DFT results

Calculations on CoPt7 (Fm-3m) (-2% biaxial strain in the (001) plane) with HSE06 hybrid DFT yield an electronic density of states near the Fermi level (within about 0.2 eV) of 0.508 states/eV per atom, a spin polarization near the Fermi level of -12.38 % and a largest local spin magnetic moment μ$_{spin}$ of 2.512 μB.
With PBEsol+DMFT, we obtain for Zr3TiCo4Ge4 (Pm) (+2.4% uniaxial strain along [100]) a calculated energy band gap of 0.0 eV.
Calculations on LuCoPb (P6$_3$/mmc, No. 194) with r2SCAN meta-GGA yield a mass per unit volume of 12.42 g/cm³, a mean nearest-neighbour distance of 2.788 angstrom, a lattice parameter along the a axis of 4.558 angstrom, a c of 6.556 angstrom and a mean distance d$_{avg}$ of the 7 nearest atoms from the Co site of 2.899 angstrom.
Calculations on Pb6SSeTe4 (No. 8) (-3% (100) biaxial strain, out-of-plane dimension fixed) with HSE06 hybrid DFT yield a calculated minimum vertical band gap of 0.724 eV, an E$_{strained}$ − E$_{unstrained}$ of 20.84 meV atom⁻¹ and a mean in-plane normal stress in the tension-positive convention of -3.935 GPa.
Calculations on brownmillerite Sr$_2$Fe$_2$O$_5$ (Pbcm, No. 57) (uniaxial strain ε = +0.8% along [010]) with r2SCAN meta-GGA yield a lattice parameter along the a axis of 5.432 angstrom, a cell length b of 11.26 angstrom, a c of 15.92 angstrom, a mass per unit volume of 5.005 g/cm³, a mean nearest-neighbour distance of 2.029 angstrom and a shortest bond length from O to its first coordination sphere of 1.866 angstrom. As measured, Sr2Fe2O5 (Pbcm) has a = 5.551 Å (single crystal, 295 K, single-crystal synchrotron X-ray diffraction, on the paper's own axes).
Calculations on Pt$_{10}$AlGaAs$_2$ (I4/mmm, No. 139) with HSEsol yield a bulk elastic modulus of 244 GPa.
With EAM (force field), we obtain for Pt2PdNi3 (P2/m) (remark: without LO-TO splitting) a maximum zone-center phonon frequency (no LO-TO splitting) of 265 cm^-1.
With DFT (PBEsol), we obtain for NiAu$_2$ (Cmmm, No. 65) (Amm2 atomic arrangement) (remark: doubtful: it relaxed to a cell whose proportions differ from the given one's by over 8%) an electronic density of states near the Fermi level (within about 0.4 eV) of 1.222 states/eV per atom and an energy relative to the ordered I4/mmm structure of 36.52 meV atom⁻¹.
With GW (G₀W₀@r2SCAN), we obtain for GaSF (P3m1) a calculated energy band gap of 5.4 eV.
With r2SCAN meta-GGA, we obtain for hexagonal Gd$_2$O$_3$ (P$\bar{3}$m1, No. 164) ((11$\bar{2}$0) in-plane biaxial strain of -1.6%) a total magnetic moment per atom of 2.8 μB per atom.
Calculations on TiNi$_5$ (C2/m, No. 12) with r2SCAN meta-GGA yield an atomic volume of 11 Å³ per atom.
With DFT (PBEsol), we obtain for NbVO$_4$ (Pmn2$_1$, No. 31) a mass per unit volume of 4.876 g/cm³, a mean nearest-neighbour distance of 1.916 angstrom, a lattice parameter along the a axis of 3.022 angstrom, a cell length b of 9.709 angstrom, a c of 4.824 angstrom and a mean distance d$_{avg}$ of the 6 nearest atoms from the Nb site of 2.003 angstrom.